Janus PtSSe (P3m1), sheet, 1 layer / PBE+D3(BJ) (remark: doubtful) / E_vac − E_VBM: 5.61 eV
wurtzite AlAs, (101̄0) surface plane, t_film = 6.9 Å / HSE / E_vac − E_VBM: 5.86 eV; vs expt.: AlAs (F-43m): ionisation energy = 6 eV
ordered In₀.₆Ga₀.₄As (Imm2, #44), (100) surface plane, t_film = 6.3 Å / PBE0 / E_vac − E_VBM: 5.68 eV
α-cristobalite GeO₂ (P4₁2₁2, #92), (001) surface plane, t_film = 5.5 Å / PBE+D3(BJ) / E_vac − E_VBM: 7.82 eV
Mg₂PCl (P3m1, #156), (112̄0) surface plane, t_film = 11.9 Å / RPBE / E_vac − E_VBM: 4.93 eV
rock-salt PbSe (Fm3̄m, #225), (110) surface plane, t_film = 8.7 Å / GGA-PBEsol / E_vac − E_VBM: 4.77 eV
Sr₂GaTaO₆ (I4/m, #87), (100) surface plane, t_film = 8.3 Å / r²SCAN / E_vac − E_VBM: 6.05 eV
MoO₂Br₂, Cl_O (site 2 of 2) in a sheet, x_Cl = 25% / r²SCAN / E_vac − E_VBM: 6.12 eV
ordered Bi₂Se₀.₅Te₂.₅ (P2/m, #10), two-dimensional crystal, 1L / PBE+D3 / E_vac − E_VBM: 5.24 eV
SnAsSe₃, two-dimensional crystal / HSE / E_vac − E_VBM: 5.43 eV
ZrS2 (P-3m1), sheet, 5 layers / PBE+D3(BJ) / E_vac − E_VBM: 6.25 eV; vs expt.: ZrS2 (P-3m1): ionisation energy = 6.9 eV (single crystal, (001) face, photoemission threshold)
ordered HgSe₀.₈Te₀.₂ (I4̄m2, #119), (100) surface plane, t_film = 8.8 Å / HSE / E_vac − E_VBM: 5.60 eV